Computed values

NiW2O6 [P1] / r²SCAN+U / enthalpy of formation -1.84 eV per atom
Ca2Ru2O7 [Fd-3m], (110) surface / DFT-r2SCAN / surface energy σ 1.32 J/m2
MoFe3Au3ZnSn [P3m1] / DFT-r2SCAN / site magnetic moment (max.) 3.20 Bohr magnetons / saturation magnetization 0.00 T / abs(P(E_F)) 0.00 % / magnetic energy difference ΔE = E_other − E_FM (lowest-energy other order) -94 meV per magnetic atom
tetragonal GaKO₂ [#122] / DFT-r2SCAN / V/N 15.1 A^3/atom [measured: GaKO2 (Pbca): volume = 15.07 Å³/atom (diffraction)]
rhombohedral MnS [#166] / DFT-HSE06 / calculated E_g 3.18 eV
Li2Lu3HfTa2O11N [P1] / DFT-r2SCAN / V/N 12.6 A^3/atom
trigonal Al₂Fe₄O₉ [#165] / DFT-r2SCAN / V/N 9.5 A^3/atom
hexagonal AlMnO₆Sc₂ [#187] / DFT-r2SCAN / V/N 10.7 A^3/atom
orthorhombic C₃CrMo₃ [#25] / DFT-r2SCAN / mass density 8.39 g/cm³ / energy relative to competing phases 21 meV per atom / cohesive energy of the solid 6.29 eV per atom / DOS at E_F 0.21 per eV per atom
tetragonal BCuO₂ [#122] / DFT-HSE06 / V/N 8.0 A^3/atom
orthorhombic CsCuS [#63] / DFT-HSE06 / calculated smallest valence-to-conduction band separation at the same k-point 2.62 eV
orthorhombic MoO₅V₂ [#63] / r²SCAN+U / site magnetic moment (max.) 1.46 Bohr magnetons / saturation magnetization 0.73 T / magnetic energy difference ΔE = E_other − E_FM (lowest-energy other order) 7.3 meV per magnetic atom
triclinic CoNiO₅Sn [#2] / r²SCAN+U+rVV10 / enthalpy of formation -1.25 eV per atom
Y4B [Cmcm] / DFT-r2SCAN / mass density 4.45 g/cm³ / energy relative to competing phases 82 meV per atom / cohesive energy of the solid 4.64 eV per atom / DOS at E_F 0.70 per eV per atom
Ga2SiTe5 [I-42d] / r²SCAN+rVV10 / V/N 31.4 A^3/atom
tetragonal AsPSrZn₂ [#107] / DFT-r2SCAN / magnetization M 0.00 μB per atom